First-principles data

Within BEEF-vdW, cubic intermetallic ScTaFe4 (space group F-43m) is found to have a density of states within about 0.4 eV of the Fermi level of 0.849 states/eV per atom, a spin polarisation near the Fermi level of -8.46 % and a largest spin moment on one atom of 1.957 μB. In experiments on ScTaFe4 (alloy, P63/mmc), the ordered moment is 0.32 μB (for Fe, 1.5 K, neutron powder diffraction).

I substituting for Se in Co3Sn2Se2 (space group R-3m) (1 in 8) was studied in PBEsol+DMFT, where its largest lasting moment of a d shell in the paramagnet equals 0.434 μB and its largest instantaneous moment of a d shell equals 1.416 μB.

V_{N} (q = 0) (next to 2 Ga and 4 Sc) in monoclinic ScGaN2 (scandium gallium nitride) (space group C2/m) (32 atoms per supercell) was studied in LDA, where its calculated widest gap near the Fermi level equals 0.536 eV and its calculated gap between filled and empty levels equals 0.000 eV.

Within PET-OMat-S (machine-learned potential), a (110)-oriented tetragonal intermetallic Ti4VPd3 surface (space group P4/mmm) (film thickness 4.1 Å) is found to have a surface energy of 1.67 J/m².

Sb2Te2O7 (space group C2/m) was studied in MVS (remark: doubtful), where its hole mass (harmonic mean over directions) equals 1.212 m_e.

The (010) surface of Mo3GeSi5 (space group Imm2) (19.3 Å film) was studied in r²SCAN+SOC, where its density of states within about 0.2 eV of the Fermi level equals 0.310 states/eV per atom.

Al substituting for Zn in Cu4Zn3 (space group R-3) (1 in 12) was studied in PET-OMat-S (machine-learned potential), where its substitution energy equals -0.41 eV.

Within optB88-vdW, Pb_{Al} in D0c Pt3Al (1 out of 8) (remark: doubtful: it includes the strain energy of another functional's geometry) is found to have a substitution energy of 3.42 eV.

Y25Sb5Se18Cl2 (space group P1) (far pair) was studied in HSE06 (remark: doubtful: it includes the strain energy of another functional's geometry), where its interaction energy of the pair (negative for attraction) equals -0.256 eV.

Within r²SCAN+rVV10+SOC, monoclinic Ga6Te3SeS2 (space group Cm) is found to have an electron effective mass of 0.37 electron masses.

The (10-10) surface of Zr8NO2 (space group P-3m1) (5.8 Å film) was studied in HSE03 (remark: doubtful: it includes the strain energy of another functional's geometry), where its surface energy equals 1.57 J/m².

V_{Al} (q = 0) in cubic intermetallic MgIrCuAl (space group F-43m) (supercell size: 32 atoms, reference: pure elements) was studied in HSE06 (remark: doubtful: it includes the strain energy of another functional's geometry), where its formation energy equals 2.88 eV.

ZnTaNbN4 (space group Imma) was studied in PBEsol, where its volume equals 11.7 Å³ per atom.

Al_{Mn} in trigonal PbMn2O6 (lead manganese oxide) (space group P-31m) (1 out of 6) was studied in rev-vdW-DF2 (remark: not the ground state), where its density of states within about 0.4 eV of the Fermi level equals 0.303 states/eV per atom, its spin polarisation near the Fermi level equals 78.91 %, its net spin moment of the cell equals 13.86 μB and its largest spin moment on one atom equals 2.476 μB.

Within r2SCAN, a (010) slab of orthorhombic Al2MnWO8 (aluminum manganese tungsten oxide) (space group Cmmm) (film thickness 9.7 Å) is found to have an ionization energy of 7.21 eV.

A (001) film of HfIn2 (about 13 Å thick, with Al for the outermost In) was studied in rev-vdW-DF2, where its density of states within about 0.2 eV of the Fermi level equals 0.424 states/eV per atom.

orthorhombic HfTiS2 (hafnium titanium sulfide) (space group Imm2) was studied in v2-sregTM, where its density of states within about 0.4 eV of the Fermi level equals 0.204 states/eV per atom.

Within r²SCAN+rVV10, the (11-20) surface of ZrNiGe (space group P63mc) (4.1 Å film) is found to have a surface energy of 2.24 J/m².

Within SOGGA11, monoclinic Pt2ZnSi2 (platinum zinc silicide) (space group C2/m) (remark: doubtful: it includes the strain energy of another functional's geometry) is found to have a formation energy of -0.51 eV per atom.

Within SevenNet-l3i5 (machine-learned potential), a (11-20) slab of hexagonal AgAuAl2O4 (silver gold aluminum oxide) (space group P-6m2) (film thickness 4.3 Å) is found to have a surface energy of 1.20 J/m².

orthorhombic HfTiZrNi4Si4 (space group Imm2) was studied in PBEsol+DMFT, where its largest lasting moment of a d shell in the paramagnet equals 0.098 μB, its largest instantaneous moment of a d shell equals 1.594 μB and its mass enhancement of the quasiparticles equals 1.162.

Within WC, a neutral Sb-on-Bi antisite in Ca4Bi2Sb (space group I-42d) (28-atom cell) is found to have a density of states within about 0.4 eV of the Fermi level of 0.600 states/eV per atom.

A sheet of monoclinic USbAsO6 (space group Cm) (2 ML) was studied in HSE06+D3(BJ) (remark: doubtful), where its electron affinity equals 3.36 eV.

Within HSE12, monoclinic FeMn2S4 (iron manganese sulfide) (space group Cm) is found to have a largest spin moment on one atom of 4.119 μB.

Within PBEsol, V_{Y} (q = 0) in hexagonal intermetallic Y3Ir2In4 (space group P-6) (supercell size: 27 atoms, reference: pure elements) is found to have a formation energy of 3.59 eV.

V_{P} (q = 0) in tetragonal ScCu4P2 (scandium copper phosphide) (space group P42/mnm) (28 atoms per supercell) was studied in r²SCAN+D3(BJ)-ATM, where its density of states within about 0.4 eV of the Fermi level equals 0.300 states/eV per atom.

tetragonal intermetallic W2IrRh (space group I4/mmm) was studied in r2SCAN, where its lattice constant a equals 3.888 Å, its lattice constant c equals 7.806 Å, its density equals 18.65 g/cm³, its mean distance to the nearest neighbour equals 2.749 Å and its shortest distance between two atoms equals 2.749 Å.

Sb_{Nb} in orthorhombic intermetallic NbPt2 (space group Immm) (1 out of 9) was studied in HISS, where its density of states within about 0.4 eV of the Fermi level equals 0.405 states/eV per atom.

A (11-20) slab of rhombohedral PbSnTe2 (lead tin telluride) (space group R-3m) (film thickness 11.2 Å) was studied in SCAN, where its calculated band gap equals 0.16 eV.

V_{C} (q = 0) in monoclinic Hf3ZrC2N2 (space group C2/m) (32 atoms per supercell) was studied in r2SCAN, where its density of states within about 0.4 eV of the Fermi level equals 0.236 states/eV per atom.

a (11-20)-oriented trigonal BaSbAs surface (space group P3m1) (film thickness 12.0 Å) was studied in PBEsol, where its surface energy equals 0.37 J/m².

Within LDA+U, Ba5Co5O14 (space group P-3m1) is found to have a largest spin moment on one atom of 2.960 μB.